DFT results

Within DFT-r2SCAN, AgAsMoO6 (space group P212121) is found to have a calculated band gap of 2.16 eV.
The (10-12) surface of B4NbTi (space group P6/mmm) was studied in r²SCAN+rVV10, where its work function Φ equals 4.50 eV.
C40 Si2Ti (ISPIN = 1) was studied in DFT-r2SCAN, where its average volume per atom equals 14.0 A^3/atom. When Si2Ti (Fddd) is measured, the volume is 14.14 Å³/atom (diffraction).
Au7BiO32Sr20 (space group Fmm2) (ISPIN = 1) was studied in r²SCANh, where its crystallographic density Dx equals 7.02 g/cc.
FeO40Sn3Ti16 (space group P1) was studied in DFT-r2SCAN, where its net magnetization equals 0.00 μ_B/atom.
CuGd2O4 (space group I4/mmm) was studied in DFT-r2SCAN, where its max. atomic moment equals 6.85 μB, its Js equals 0.00 T and its energetic preference for ferromagnetism over the lowest-lying alternative ordering equals -27 meV per magnetic atom.
The (100) surface of A15 Nb3Si (space group Pm-3n) was studied in DFT-r2SCAN, where its γ_surf equals 2.27 J m⁻².
Within r²SCAN+rVV10, Pd6S (space group P-31c) is found to have a net magnetization of 0.00 μ_B/atom.
Ta2FeAl3 (space group Pbcm) was studied in DFT-r2SCAN, where its crystallographic density Dx equals 9.30 g/cc, its atomization energy per atom equals 5.61 eV per atom and its DOS at the Fermi level equals 0.394 per eV per atom.
Within BEEF-vdW against the same mixture relaxed again, Ga2GeNi2 (space group P-3m1) (compare: mixture) is found to have a BEEF-vdW decomposition energy ΔEd (compound minus competing-phase mixture) of 44 meV atom⁻¹.
Within RPBE, the (11-22) surface of PdScSn (space group P-62c) is found to have a DFT-RPBE adsorption energy E_ads of C of 2.378 eV, an energy of adsorption of CH3 (GGA-RPBE) of 0.64 eV and a difference in adsorption energy (C minus CH3) calculated with the RPBE functional of 1.74 eV.
CaO3Si-walstromite was studied in DFT-HSE06, where its calculated band gap equals 6.56 eV.
AlAu3N20O56 (space group P-1) was studied in HSE06+D3, where its average volume per atom equals 13.0 A^3/atom.
Within r²SCAN+rVV10, MnPSe3 (space group C2/m) is found to have a crystallographic density Dx of 4.54 g/cc, an energy relative to competing phases of -60 meV atom⁻¹ and an atomization energy per atom of 3.53 eV per atom.
A neutral vacancy on the Zn sublattice in GaNO2Zn2 (space group Cmc21) (Zn-rich) was studied in DFT-r2SCAN, where its energy of formation equals 5.30 eV.
Within DFT-r2SCAN, Hf3HgPd12 (space group P4/mmm) is found to have a ΔHf of -0.74 eV per atom.
Within DFT-r2SCAN, the (321) surface of Ta3W5 (space group Im-3m) is found to have a γ_surf of 3.57 J m⁻².
Hf2Se (space group P63/mmc) was studied in r²SCAN, at 300 K with vibrations, where its V(300 K) from r2SCAN with phonon contributions equals 21.03 A^3/atom.
Within r²SCAN+rVV10, LaN5Si3 (space group P212121) is found to have a net magnetization of 0.00 μ_B/atom.
Sr2Ca2MnFe3O12 (space group Pm) was studied in r²SCAN+U, where its ΔHf equals -2.29 eV per atom.
The (20-1) surface of CuZr2 (space group C2/m) was studied in DFT-r2SCAN, where its γ_surf equals 1.62 J m⁻².
ordered AgIn0.5Ga0.5O2 (space group P2/m) was studied in DFT-r2SCAN, where its net magnetization equals 0.00 μ_B/atom.
Within DFT-r2SCAN, the (10-12) surface of PtTl (space group P6/mmm) is found to have a γ_surf of 0.73 J m⁻².
Within DFT-r2SCAN, ordered In0.25Al0.75As (space group P-43m) is found to have a crystallographic density Dx of 4.27 g/cc and an energy relative to competing phases of 12 meV atom⁻¹.